First-principles data

LiAgF2 (Pmn21), (100)-oriented surface, 9.4 Å thick film; DFT (PBE); electron affinity: 4.80 eV
Al2NP (P-4m2), (100)-oriented surface, 5.3 Å thick film; PBEsol+D3; electron affinity: 4.44 eV
epsilon-InSe, sheet, 2-layer; PBEsol+D3(BJ); electron affinity: 4.50 eV; vs observed: InSe (layered, R3m): electron affinity 4.45 eV (few layers)
stishovite (SiO2) (P42/mnm), (101) surface, 9.0 Å film; HSE06@PBE; electron affinity: 2.64 eV; vs observed: SiO2 (amorphous): electron affinity 0.9 eV (300 K, approximate)
TlI, (110) film, about 15 Å thick, with potassium in place of the outermost thallium; DFT (LDA); electron affinity: 3.19 eV
InGa2As3 (Imm2), (100)-oriented surface, 6.1 Å thick film; PBE0@PBE; electron affinity: 4.15 eV
Sc3InN4 (P4/mmm), (110)-oriented surface, 4.6 Å thick film; HSE06+D3(BJ)-ATM; electron affinity: 2.42 eV
Ga3AlP3As (Cm), (010)-oriented surface, 3.9 Å thick film; DFT (PBEsol); electron affinity: 3.64 eV
α-Ga2O3, (0001)-oriented surface, 11.2 Å thick film; DFT (r2SCAN); electron affinity: 3.52 eV; vs observed: Ga2O3 (C2/m): electron affinity 4 eV (approximate)
2H-WTe2 (P63/mmc), sheet, 4 layers; SCAN; electron affinity: 3.75 eV
InN, (10-10)-oriented surface, 12.3 Å thick film; hybrid DFT (HSE06); electron affinity: 4.79 eV; vs observed: InN (P63mc): electron affinity 5.8 eV (approximate)
HfO2 (P42/nmc), (100)-oriented surface, 3.5 Å thick film; DFT (PBE); electron affinity: 2.19 eV; vs observed: HfO2 (phase not stated): electron affinity 2.5 eV
BaAg2SnS4 (I222), (010)-oriented surface, 10.7 Å thick film; DFT (LDA); electron affinity: 4.48 eV
ZrO2, (100) film, approximately 8 Å thick; PBE0@PBE; electron affinity: 2.70 eV
Ta2O5 (Cmmm), (010)-oriented surface, 13.0 Å thick film; HSE06@PBE; electron affinity: 3.98 eV; vs observed: Ta2O5 (phase not stated): electron affinity 3.3 eV
zinc-blende GaBi (F-43m), (110) surface, 11.2 Å film; r²SCAN+rVV10; electron affinity: 4.08 eV
CsTlClI (P4mm), (110)-oriented surface, 13.7 Å thick film; r²SCAN+D3(BJ); electron affinity: 1.73 eV
Li3PS2Se2 (Fmm2), (110) surface, 5.8 Å film; HSE06@PBE (remark: doubtful: the step to a band edge, which was taken from another method's bands, may not hold here); electron affinity: 2.83 eV
In6Se5S (Cm), sheet, 2-layer; PBE+D3(BJ) (remark: doubtful); electron affinity: 4.66 eV
SnSb2Te4, sheet, biaxial strain ε∥ = +1%; DFT (PBEsol); electron affinity: 4.43 eV
InGa3P2As2 (Cm), (010)-oriented surface, 8.0 Å thick film; HSE06@PBE; electron affinity: 3.75 eV
wurtzite InP, (10-10)-oriented surface, 3.6 Å thick film; RPBE+D3; electron affinity: 3.24 eV; vs observed: InP (cubic, F-43m): electron affinity 4.4 eV
Hf4SeS3Te4, sheet; rSCAN; electron affinity: 4.82 eV
GaP, (110)-oriented surface, 17.5 Å thick film; rSCAN; electron affinity: 4.27 eV; vs observed: electron affinity 3.45 eV (single crystal, (110) face, cleaved surface, approximate preliminary value, photoemission)